With PBE+D3(BJ), we obtain for Al3BAs4 (space group No. 156) a computed maximum gap around the Fermi energy of 0.201 eV and a computed ε(lowest unoccupied) − ε(highest occupied) of 0.201 eV.
Calculations on a 2D sheet of gallium selenide with HSE06 yield a computed maximum gap around the Fermi energy of 2.925 eV and a computed ε(lowest unoccupied) − ε(highest occupied) of 2.925 eV.
Calculations on rutile HfO2 (space group P42/mnm) with HSE06@PBE yield a computed maximum gap around the Fermi energy of 5.730 eV and a computed ε(lowest unoccupied) − ε(highest occupied) of 5.730 eV. In the lab, HfO2 (phase not stated) shows a band gap of 6.0 eV.
Calculations on Ruddlesden–Popper Li2SrNb2O7 (space group No. 63) with HSE06 yield a computed maximum gap around the Fermi energy of 3.115 eV and a computed ε(lowest unoccupied) − ε(highest occupied) of 3.115 eV.
With HSE06+D3(BJ), we obtain for ordered Ga0.8Al0.2As (space group No. 160) a computed maximum gap around the Fermi energy of 1.563 eV and a computed ε(lowest unoccupied) − ε(highest occupied) of 1.563 eV. In experiments on Ga0.8Al0.2As (alloy, F-43m), the band gap is 1.7 eV (film, host layers of quantum well solar cell).
Calculations on B4SbP3 (space group No. 215) with PBE+D3 yield a computed maximum gap around the Fermi energy of 0.973 eV and a computed ε(lowest unoccupied) − ε(highest occupied) of 0.973 eV.
Calculations on scandium aluminate (space group No. 155) with PBEsol yield a computed maximum gap around the Fermi energy of 4.410 eV and a computed ε(lowest unoccupied) − ε(highest occupied) of 4.410 eV.
Calculations on GeSi2O6 (space group C2) with HSE06@PBE yield a computed maximum gap around the Fermi energy of 6.676 eV and a computed ε(lowest unoccupied) − ε(highest occupied) of 6.676 eV.
With PBEsol0, we obtain for Ge3Si3N8 (space group Imm2) a computed maximum gap around the Fermi energy of 4.120 eV and a computed ε(lowest unoccupied) − ε(highest occupied) of 4.120 eV.
Calculations on neutral V_P in potassium phosphide (space group No. 194) (supercell size: 24 atoms) with SCAN yield a computed maximum gap around the Fermi energy of 0.407 eV and a computed ε(lowest unoccupied) − ε(highest occupied) of 0.000 eV.
Calculations on I substituting for S (site 1 of 2) in Zn5S4Te (space group I-4m2) (25% I) with HSE06 yield a computed maximum gap around the Fermi energy of 0.868 eV and a computed ε(lowest unoccupied) − ε(highest occupied) of 0.000 eV.
Calculations on neutral B_i in In2GaB3N3P3 (space group No. 157) (supercell size: 36 atoms) with optB88-vdW yield a computed maximum gap around the Fermi energy of 0.272 eV and a computed ε(lowest unoccupied) − ε(highest occupied) of 0.000 eV.
Calculations on ordered Sn0.0625Ge0.0625Si0.875 (space group No. 115) with LDA yield a computed maximum gap around the Fermi energy of 0.220 eV and a computed ε(lowest unoccupied) − ε(highest occupied) of 0.220 eV.
With PBE0, we obtain for Mo4S3Se2Te3 (space group No. 156) a computed maximum gap around the Fermi energy of 0.751 eV and a computed ε(lowest unoccupied) − ε(highest occupied) of 0.751 eV.
With PBE0@PBE, we obtain for ordered Rb0.5Na0.5H (space group No. 123) a computed maximum gap around the Fermi energy of 3.676 eV and a computed ε(lowest unoccupied) − ε(highest occupied) of 3.676 eV.
Calculations on tetragonal lead titanate (space group No. 99) with PBE0 yield a computed maximum gap around the Fermi energy of 3.652 eV and a computed ε(lowest unoccupied) − ε(highest occupied) of 3.652 eV.
Calculations on zinc aluminate (space group No. 141) with PBEsol yield a computed maximum gap around the Fermi energy of 3.737 eV and a computed ε(lowest unoccupied) − ε(highest occupied) of 3.737 eV.
Calculations on HfSnO4 (space group No. 65) with WC yield a computed maximum gap around the Fermi energy of 2.075 eV and a computed ε(lowest unoccupied) − ε(highest occupied) of 2.075 eV.
With HSE06@PBE, we obtain for ordered In0.75Ga0.25Se (space group No. 156) a computed maximum gap around the Fermi energy of 0.957 eV and a computed ε(lowest unoccupied) − ε(highest occupied) of 0.957 eV.
With LDA, we obtain for As substituting for S (site 4 of 5) in Ba4Se3S5 (space group P1) (1 in 15) (remark: doubtful) a computed maximum gap around the Fermi energy of 0.274 eV.
With PBE, we obtain for neutral V_Zn (site 1 of 2) in AgZn2InSe4 (space group No. 1) (supercell size: 32 atoms) a computed maximum gap around the Fermi energy of 0.372 eV and a computed ε(lowest unoccupied) − ε(highest occupied) of 0.000 eV.
With RPBE, we obtain for Fe_Ga in ordered Ga0.5Al0.5N (space group No. 26) (1 in every 8 substituted) a computed maximum gap around the Fermi energy of 1.296 eV and a computed ε(lowest unoccupied) − ε(highest occupied) of 1.296 eV.
Calculations on Ge2N2O (space group No. 8) with HSE06@PBE yield a computed maximum gap around the Fermi energy of 4.096 eV and a computed ε(lowest unoccupied) − ε(highest occupied) of 4.096 eV.
Calculations on BaTiO3 (space group Amm2) with PBE0 yield a computed maximum gap around the Fermi energy of 4.295 eV and a computed ε(lowest unoccupied) − ε(highest occupied) of 4.295 eV. Measurements on BaTiO3 (phase not stated) find a band gap of 3.41 eV (polycrystal, thermal gap extrapolated to 0 K from high-temperature redox enthalpies, high-temperature equilibrium conductivity).
With PBEsol, we obtain for a neutral Al-on-Ga antisite (site 1 of 2) in GaAlAs2 (space group Cm) (32-atom cell) a computed maximum gap around the Fermi energy of 0.966 eV and a computed ε(lowest unoccupied) − ε(highest occupied) of 0.966 eV.
With LAK, we obtain for lead selenide (space group No. 63) a computed maximum gap around the Fermi energy of 1.490 eV and a computed ε(lowest unoccupied) − ε(highest occupied) of 1.490 eV. Measurements on PbSe (Fm-3m) find a band gap of 0.26 eV (295 K, optical absorption edge).
With HSE06, we obtain for Ba2TiSnO6 (space group Amm2) a computed maximum gap around the Fermi energy of 3.703 eV and a computed ε(lowest unoccupied) − ε(highest occupied) of 3.703 eV.
Calculations on neutral V_Al in ordered Ga0.75Al0.25N (space group No. 215) (supercell size: 32 atoms) with HSE06@PBE yield a computed maximum gap around the Fermi energy of 1.761 eV, a computed ε(lowest unoccupied) − ε(highest occupied) of 1.021 eV, a total magnetization of the cell of 3 μ_B and a largest atomic spin magnetic moment of 0.227 μ_B. In the lab, Ga0.75Al0.25N (alloy, P63mc) shows a band gap of 3.95 eV (film, 106 nm, 300 K, spectroscopic ellipsometry).
Calculations on cubic SrTiO3 (space group Pm-3m) with optB88-vdW yield a computed maximum gap around the Fermi energy of 1.806 eV and a computed ε(lowest unoccupied) − ε(highest occupied) of 1.806 eV. Experiment gives SrTiO3 (Pm-3m) a band gap of 3.2 eV (powder, photoelectrochemical photocurrent spectrum).
With r²SCAN+D3(BJ), we obtain for neutral V_Si (site 2 of 2) in HfZrSi2O8 (space group No. 119) (supercell size: 36 atoms) a computed maximum gap around the Fermi energy of 3.595 eV and a computed ε(lowest unoccupied) − ε(highest occupied) of 0.083 eV.
With PBE, we obtain for Sr substituting for La in orthorhombic LaScO3 (space group Pnma) (1 in 8) a computed maximum gap around the Fermi energy of 4.054 eV and a computed ε(lowest unoccupied) − ε(highest occupied) of 0.000 eV. As measured, undoped LaScO3 (Pnma) has a band gap of 6.0 eV (onset of optical conductivity).
With HSE06, we obtain for Hf_Zr in PZT 50/50 (space group No. 99) (1 in every 4 substituted) a computed maximum gap around the Fermi energy of 3.510 eV and a computed ε(lowest unoccupied) − ε(highest occupied) of 3.510 eV.